DFT results

At the M11 level, Zn2SnPbW2O12 (P-3) shows a calculated bandgap of 8.00 eV. At the DFT-PBEsol level, Na2Sb2SeS3 (No. 6) shows a calculated bandgap of 0.82 eV. At the DFT-HSE06 level, Ga4NAs3 (No. 156) (at the lattice parameters of Ga4NP3) shows a calculated bandgap of 0.00 eV. According to HLE16, beta-mercury sulfide (No. 216) (+3.6% [110] uniaxial strain, lateral dimensions fixed) has a calculated bandgap of 0.54 eV. In experiments on HgS (F-43m), the optical gap is 0.54 eV (film, absorption edge from transmission and reflection).